First-principles data

- cubic CuBC4N4 (copper(I) tetracyanoborate) (P-43m, cubic), -1.2% (111) biaxial strain: PBEsol average volume per atom 15.4 A^3/atom
- MoSi2-type Au2Al (I4/mmm): PET-OMat-S (machine-learned potential) average volume per atom 16.7 A^3/atom
- WC-type MoN (P-6m2): r2SCAN average volume per atom 10.1 A^3/atom; vs lab value: MoN (P63mc): volume 10.01 Å³/atom (diffraction)
- rhombohedral zinc aluminum hafnium oxide ZnAl2HfO6 (R3, rhombohedral): r2SCAN average volume per atom 9.7 A^3/atom